Computed values

HfMoTi2O8 (space group Cmm2) by SCAN (remark: doubtful: the average over energy may be far from the value at the Fermi level itself, and can even change the other way) => density of electronic states g(E) within roughly 0.4 eV on either side of the Fermi level 0.222 states/eV per atom, spin polarization P close to the Fermi level 95.14 %
lithium hexafluorobismuthate (LiBiF6) (space group R-3, no. 148) by PBE (remark: doubtful) => lattice parameter along the a axis 5.380 angstrom [experiment: a = 5.181, c = 13.99 Å (diffraction)]
GeSn5N8 (space group F-43m), +3% uniaxial strain along [001] by LDA => m_e* 0.09 m₀
theta-tantalum nitride (space group P-6m2, no. 187), (0001) biaxial strain, ε = +2.4% by r2SCAN => DOS(E_F) 0.030 states/eV per atom, strain-induced change in total energy 30.77 meV/atom, average in-plane normal stress (+ tensile, − compressive) 18.25 GPa
AgCuHgI4 (space group P222, no. 16) by PBE => orientationally averaged effective hole mass (harmonic average) 0.541 m₀
thallium iodide (TlI) (space group P6_3/mmc, no. 194) by HSE06 => calculated minimum direct band gap 3.263 eV [experiment: TlI (Cmcm): band gap 2.79 eV]
strontium hafnate (SrHfO3) (space group Imma, no. 74), +0.5% uniaxial strain parallel to [100] by PBEsol => calculated minimum direct band gap 4.070 eV [experiment: SrHfO3 (Pnma): band gap 6.1 eV (film, spectroscopic ellipsometry)]
FeNiPdPt (space group Pmm2, no. 25), (001) biaxial strain, ε = +3.6% by PBE => density of electronic states g(E) within roughly 0.4 eV on either side of the Fermi level 1.007 states/eV per atom, spin polarization P close to the Fermi level -55.51 %, largest single-site spin moment (m_max) 3.211 μB, strain-induced change in total energy 20.58 meV/atom, average in-plane normal stress (+ tensile, − compressive) 6.332 GPa